Zn4V2O9 (P21): calculated and measured properties

Volume. Calculations give 12.2 Å³/atom with DFT-HSE06, 12.03 Å³/atom with DFT-r2SCAN and 12.04 Å³/atom with r2SCAN+U. In the lab it is 12.17 Å³/atom (diffraction).